According to DFT-PBEsol, trigonal BiHgP [P3m1] (on the lattice of HgSbP) has an average DOS within approximately ±0.2 eV of the Fermi level of 0.330 states/eV per atom and an average vF of 9.242 10⁵ m/s.
According to DFT (LDA), orthorhombic AlZn₂Mn₃ [Cmmm] (remark: doubtful: it includes the strain energy of another functional's geometry) has a formation energy from the elements of 0.15 eV/atom.
At the MACE-MPA-0 (machine-learned potential) level, K2NiF4-type Ca2SiO4 [I4/mmm] (+1% biaxial strain in the (100) plane) shows a volume of 11.1 Å³/atom. Measurements on unstrained Ca2SiO4 (P21/c) find a volume of 12.32 Å³/atom (diffraction).
According to PBEsol+U, rhombohedral IrLuF₆ [R-3] has a calculated VBM–CBM gap of 2.18 eV.
According to MACE-MPA-0 (machine-learned potential), orthorhombic CdHgBeTe₃ [Imm2] has a G_VRH of 16.34 GPa, a Hill-averaged Young's modulus of 43.47 GPa, a Poisson's ratio (Hill) of 0.331, a polycrystalline longitudinal sound velocity of 3.235 km s⁻¹, a polycrystalline shear wave velocity of 1.627 km s⁻¹ and a Debye characteristic temperature from elastic data of 171.8 K.
At the mBJ level, monoclinic Cu₄Ag₂AsPS₈ [Pm] shows a calculated VBM–CBM gap of 1.09 eV.
At the DFT-PBEsol level, pyrite-type MgSe₂ shows a Poisson's ratio (Hill) of 0.267, a polycrystalline longitudinal sound velocity of 4.558 km s⁻¹, a polycrystalline shear wave velocity of 2.571 km s⁻¹ and a Debye characteristic temperature from elastic data of 303.5 K.
According to DFT-HSE06, α-PbO2-type SnO2 [Pbcn] has a calculated VBM–CBM gap of 3.22 eV. In the lab, SnO2 (Pbcn) shows a band gap of 3.74 eV (film, optical transmission).
According to PET-OMAD-S (machine-learned potential), InAl5As3Sb3 [P3m1] has a formation energy from the elements of -0.21 eV/atom.
At the GAM level, hexagonal ZnRbAs [P6₃/mmc] shows a G_VRH of 18.34 GPa, a Hill-averaged Young's modulus of 44.29 GPa, an elastic modulus C11 of 70.59 GPa, an elastic modulus C12 of 16.94 GPa, an elastic modulus C13 of 6.16 GPa and an elastic modulus C33 of 39.55 GPa.
At the rVV10 level, rhombohedral SnInTe [R-3m] (remark: doubtful: the gap is so narrow that the bands may be crossed or inverted) shows a calculated VBM–CBM gap of 0.02 eV.
According to PBEsol+DMFT, orthorhombic WMo₂Si₆ [C222] has a calculated VBM–CBM gap of 0.00 eV.